Simulation summary

- K$_{2}$PbSnBr$_{6}$ in P4/mmm, under 2 GPa pressure: LAK theoretical E$_{g}$^dir 1.066 eV
- cadmium(II) fluoride in P4$_{2}$/mnm: GW (G₀W₀@PBE) theoretical E$_{g}$^dir 5.549 eV [lab value: CdF2 (Fm-3m): smallest direct gap = 8.4 eV]
- TiSi$_{3}$O$_{8}$ in C2: r²SCAN theoretical E$_{g}$^dir 4.891 eV
- Mg3CdS4 in P-43m: HSE06@PBE theoretical E$_{g}$^dir 3.592 eV
- lead dibromide, sheet: HSEsol theoretical E$_{g}$^dir 3.990 eV
- ScGaN2 in P3m1, on the lattice of ScInN2: WC theoretical E$_{g}$^dir 1.417 eV
- SiO2 in P6222, +1.5% uniaxial strain along [1-100]: HSE06@PBE theoretical E$_{g}$^dir 7.652 eV [lab value: unstrained SiO2 (P42/mnm): optical gap = 8.75 eV (single crystal, 290 K, optical absorption threshold)]
- TlO$_{4}$Cl in F-43m: HSE06@PBE theoretical E$_{g}$^dir 6.223 eV
- Al$_{2}$Zr$_{2}$O$_{7}$ in C2/m, under 12 GPa pressure: WC theoretical E$_{g}$^dir 3.412 eV
- MoSTe, sheet, +3% biaxial strain in its plane: HSE06@PBE theoretical E$_{g}$^dir 1.682 eV
- AlB3N3P in Pmm2, at 3 GPa: HSE06@PBE theoretical E$_{g}$^dir 2.022 eV
- cubic lead zirconium oxide in Pm-3m, under 4 GPa pressure: HSE06@PBE theoretical E$_{g}$^dir 3.498 eV
- silver tantalate in Pm-3m, -2% equibiaxial strain in (001): GW (G₀W₀@PBE) theoretical E$_{g}$^dir 3.616 eV
- CdCO3 in Pnma, on the lattice of SrCO3: HSE06@PBE theoretical E$_{g}$^dir 4.262 eV
- yttrium orthotantalate in P-4m2: GW (G₀W₀@PBE) theoretical E$_{g}$^dir 4.232 eV [lab value: YTaO4 (C2/c): optical gap = 5.0 eV (single crystal, absorption edge from Tauc plots of polarized transmittance)]
- In$_{2}$GaAlO$_{6}$ in P-6m2: HSE06+D3(BJ)-ATM theoretical E$_{g}$^dir 4.108 eV
- α-tin(II) diphosphate, -1% equibiaxial strain in (001): GGA-PBEsol theoretical E$_{g}$^dir 3.200 eV
- lithium hydride in Fm-3m, -1% equibiaxial strain in (001): GW (G₀W₀@PBE) theoretical E$_{g}$^dir 4.773 eV
- Sn$_{4}$S$_{2}$SeTe in Pm: PBE0@PBE theoretical E$_{g}$^dir 1.819 eV
- NaLaHf$_{2}$O$_{6}$ in Cmmm: HSEsol theoretical E$_{g}$^dir 4.738 eV
- SrTiO3 in R3m: GW (G₀W₀@LDA) theoretical E$_{g}$^dir 3.888 eV [lab value: SrTiO3 (cubic perovskite): smallest direct gap = 3.75 eV (298 K, Gamma-Gamma)]
- GaBO$_{2}$Se in Ima2: HSE06@PBE theoretical E$_{g}$^dir 2.604 eV
- Hg$_{4}$Zn$_{4}$S$_{7}$Se in P3m1: HSE theoretical E$_{g}$^dir 1.048 eV
- β-germanium(IV) nitride in P6$_{3}$/m, ε_[0001] = +1.6%, uniaxial: HSE06@PBE theoretical E$_{g}$^dir 3.192 eV